First-principles data

Task: estimate the PET-OMat-S+D3(BJ) (machine-learned potential) result for Ir2 O7 Pb2 in Fd-3m, no. 227 (biaxially strained by -1% in the (111) plane).
Answer: cell volume per atom 12.4 Å³ per atom

Task: estimate the DFT-r2SCAN result for S3 W1 in P6/mmm, no. 191.
Answer: cell volume per atom 27.6 Å³ per atom

Task: estimate the DFT-r2SCAN result for CaCu5-type YCu5 in P6/mmm, no. 191 (biaxially strained by -1% in the (0001) plane).
Answer: cell volume per atom 14.4 Å³ per atom
Experiment gives unstrained YCu5 (P6/mmm) a volume of 14.81 Å³/atom (diffraction).

Task: estimate the DFT (LDA) result for ordered Hf0.25Zr0.75Se2 in P-4m2, no. 115 (at 2 GPa).
Answer: cell volume per atom 22.2 Å³ per atom

Q: What does GFN1-xTB (tight binding) give for NbWS2Se2 in P-6m2 (at 2 GPa)?
A: The cell volume per atom is 16.7 Å³ per atom.

Q: What does DFT-r2SCAN give for C7 Si1 in P-43m, no. 215 (biaxially strained by +2.4% in the (001) plane)?
A: The cell volume per atom is 7.1 Å³ per atom.

Task: estimate the PBE+D3(BJ) result for ordered BiSbS0.5Te2.5 in Pm, no. 6.
Answer: cell volume per atom 31.2 Å³ per atom

Task: estimate the SevenNet-l3i5 (machine-learned potential) result for Co5 Pd3 in Pm, no. 6 (biaxially strained by +0.5% in the (100) plane).
Answer: cell volume per atom 12.9 Å³ per atom

Task: estimate the PET-MAD-S 1.6 (machine-learned potential) result for SnSiC2 in P-4m2 (+1.6% uniaxial strain along [100]).
Answer: cell volume per atom 13.1 Å³ per atom

Q: What does r²SCAN+D3(BJ) give for O12 Sc4 Ti3 in R-3, no. 148?
A: The cell volume per atom is 10.5 Å³ per atom.

Q: What does DFT (LDA) give for HfSi3C2Ge2 in Cm?
A: The cell volume per atom is 14.3 Å³ per atom.

Q: What does DFT-PBEsol give for Al4 Cu2 Ni3 Pt1 in P3m1, no. 156 (biaxially strained by +0.5% in the (10-10) plane)?
A: The cell volume per atom is 13.7 Å³ per atom.

Q: What does DFT-PBEsol give for wurtzite BeTe in P63mc?
A: The cell volume per atom is 22.0 Å³ per atom.

Q: What does DFT (LDA) give for Cl1 Cs2 P1 Sn1 in P-6m2, no. 187?
A: The cell volume per atom is 38.9 Å³ per atom.

Q: What does DFT-PBE give for Ge1 Mo1 Si1 in I4mm, no. 107 (-0.75% [001] uniaxial strain)?
A: The cell volume per atom is 14.5 Å³ per atom.

Task: estimate the DFT-PBE result for Ge4 Pb1 Si1 Ta2 in P-42m, no. 111.
Answer: cell volume per atom 26.7 Å³ per atom

Q: What does BLYP give for Hf1 Nb1 Ru4 Si4 in P4/mmm, no. 123?
A: The cell volume per atom is 16.2 Å³ per atom.

Task: estimate the rev-vdW-DF2 result for B1 In1 N2 in Pmm2, no. 25.
Answer: cell volume per atom 12.5 Å³ per atom

Task: estimate the DFT-PBEsol result for ordered Cd0.25Zn0.75S in P3m1, no. 156 (biaxially strained by +1.5% in the (0001) plane).
Answer: cell volume per atom 20.9 Å³ per atom

Task: estimate the DFT-PBE result for Ni3 P8 Ti4 in P-4m2, no. 115.
Answer: cell volume per atom 13.6 Å³ per atom

Task: estimate the CHGNet 0.3.0 (machine-learned potential) result for C1 N4 Ti5 in I4/m, no. 87 (biaxially strained by +1.6% in the (001) plane).
Answer: cell volume per atom 9.9 Å³ per atom

Task: estimate the PET-OMat-S (machine-learned potential) result for Co1 Cu1 in P63/mmc, no. 194.
Answer: cell volume per atom 11.3 Å³ per atom

Q: What does PET-OMat-S (machine-learned potential) give for ordered CuS0.5Se0.5 in R-3m, no. 166?
A: The cell volume per atom is 15.6 Å³ per atom.

Q: What does DFT-r2SCAN give for Hf1 Nb1 O4 in P21, no. 4?
A: The cell volume per atom is 11.1 Å³ per atom.

Q: What does DFT-PBEsol give for In3GaS4 in I-42m?
A: The cell volume per atom is 23.2 Å³ per atom.

Task: estimate the GFN1-xTB (tight binding) result for ordered GaP0.5As0.5 in Ima2, no. 46.
Answer: cell volume per atom 23.2 Å³ per atom

Q: What does DFT-r2SCAN give for O6 Ti1 Zr2 in P-3m1, no. 164?
A: The cell volume per atom is 10.4 Å³ per atom.

Q: What does DFT-r2SCAN give for Al1 B2 in P6/mmm, no. 191?
A: The cell volume per atom is 8.5 Å³ per atom.

Task: estimate the AM05 result for rock-salt HfC.
Answer: cell volume per atom 12.2 Å³ per atom

Q: What does PBE+D3(BJ) give for Pd1 S2 in Pbca, no. 61 (-1% [001] uniaxial strain)?
A: The cell volume per atom is 18.1 Å³ per atom.
Experiment gives unstrained Pd1 S2 (Pbca) a volume of 18.99 Å³/atom (diffraction).

Q: What does PET-OMat-S (machine-learned potential) give for Co1 Fe2 Ni1 in P4/mmm, no. 123 (biaxially strained by -2.25% in the (001) plane)?
A: The cell volume per atom is 11.3 Å³ per atom.

Task: estimate the DFT-PBEsol result for ordered Ba0.5Sr0.5ZrO3 in R3m, no. 160.
Answer: cell volume per atom 14.4 Å³ per atom